According to GFN1-xTB (tight binding), SiGe [C2/m] (-0.75% (100) biaxial strain) (remark: doubtful) has an effective mass of electrons of 0.35 m0. At the r²SCAN level, Si$_{7}$C [P3m1] ([11-20] axis strained by +1.6%, remaining dimensions unchanged) (remark: doubtful: it includes the strain energy of another functional's geometry) shows a strain energy E$_{s}$ of 4.842 meV/atom. According to optB88-vdW, Ga5AlSb6 [P3m1] has a cell volume per atom of 31 Å³ per atom. At the rSCAN level, LaAlH$_{6}$ [R-3m] (+0.5% (0001) biaxial strain) shows a cell volume per atom of 10 Å³ per atom. According to r²SCAN, tetragonal SnTiO3 [P4mm] (remark: doubtful) has an effective mass of electrons of 1.08 m0. At the PBEsol level, Li$_{3}$Ge [Fm-3m] (remark: without LO-TO splitting) shows a highest optical phonon frequency at Γ of 399 1/cm. At the PBE level, KFe$_{2}$Se$_{2}$ [I4/mmm] (under an applied pressure of 1.5 GPa) (remark: doubtful) shows a cell volume per atom of 19 Å³ per atom. According to PBE, pyrochlore La2Ti2O7 [Fd-3m] (-1.5% uniaxial strain along [110]) has a strain energy E$_{s}$ of 2.263 meV/atom and a uniaxial stress σ (positive in tension) of -3.562 GPa. At the LDA level, cubic BaSnO3 [Pm-3m] shows an enthalpy of formation of -2.6 eV per atom. At the r²SCAN level, Co3CdN [Pm-3m] shows a cell volume per atom of 11 Å³ per atom. Measurements on it find a volume of 11.34 Å³/atom (diffraction). At the r²SCAN level, TaWAl [P-6m2] shows a N(E$_{F}$) of 0.536 states/eV per atom and a mean Fermi speed of 5.039 10⁵ m/s. According to LDA, Ge$_{5}$C$_{7}$ [Cm] has an electronic DOS in a window of about ±0.4 eV centered on the Fermi energy of 0.179 states/eV per atom. According to SevenNet-l3i5 (machine-learned potential), ZrMoN$_{2}$ [P-3m1] (+1% (11-20) biaxial strain) has a strain energy E$_{s}$ of 2.716 meV/atom and an avg. in-plane stress (+ = tension) of 3.870 GPa. According to HSE06, Ge$_{3}$Si [P-3m1] has a theoretical smallest direct gap of 0.748 eV. According to r²SCAN, HfZr$_{2}$TiN$_{4}$ [C2/m] (-1% uniaxial strain parallel to [001]) has a cell parameter a of 10.57 Å, a unit-cell edge length b of 3.181 Å, a lattice constant c of 5.448 Å, a density of 8.546 g/cm^3, a mean distance to the closest neighbouring atom of 2.210 Å and a minimum distance from Hf to its nearest neighbors of 2.202 Å. At the PET-MAD-S 1.6 (machine-learned potential) level, GaAlAsSb [P3m1] shows an enthalpy of formation of -0.3 eV per atom. At the PBEsol level, filled skutterudite LaFe$_{4}$P$_{12}$ (+1.5% (001) biaxial strain) shows a density of 5.134 g/cm^3, a mean distance to the closest neighbouring atom of 2.277 Å, a minimum distance from La to its nearest neighbors of 2.962 Å, a longest center-to-vertex distance in the La coordination polyhedron of 3.378 Å and an ε$_{⊥}$ (normal to the (001) plane) of -0.674 %. When unstrained LaFe4P12 (Im-3) is measured, the density is 5.08 g/cm³ (X-ray density, X-ray diffraction). At the GFN1-xTB (tight binding) level, 3C-SiC (-1.2% uniaxial strain parallel to [001]) shows a strain energy E$_{s}$ of 1.237 meV/atom and a uniaxial stress σ (positive in tension) of -2.911 GPa. At the LAK level, HfZrTi$_{2}$O$_{8}$ [C2/m] (+0.5% (100) biaxial strain) shows a theoretical smallest direct gap of 2.671 eV. According to PBEsol, Hf$_{2}$Mo$_{2}$N$_{3}$ [R3m] has an enthalpy of formation of -0.7 eV per atom. According to TPSS, Ti$_{4}$WC$_{2}$N$_{3}$ [R3m] (remark: doubtful: it includes the strain energy of another functional's geometry) has an enthalpy of formation of -1.2 eV per atom. At the PBEsol level, polar orthorhombic ZrO$_{2}$ (-0.5% (001) biaxial strain) shows a strain energy E$_{s}$ of 0.919 meV/atom and an avg. in-plane stress (+ = tension) of -2.280 GPa. According to PBE+D3, BaS [P6$_{3}$/mmc] has a cell volume per atom of 33 Å³ per atom. As measured, BaS (Fm-3m) has a volume of 32.58 Å³/atom (diffraction). At the r²SCAN0 level, LiZnN [P4$_{2}$/mmc] shows a theoretical energy band gap of 2.5 eV. In experiments on LiZnN (F-43m), the band gap is 1.98 eV (photoacoustic spectroscopy).